C18H18CoN4O6 (P-1): calculated and measured properties

Volume: calculated: r2SCAN+rVV10 9.31 Å³/atom | experiment: 9.68 Å³/atom (150 K, diffraction)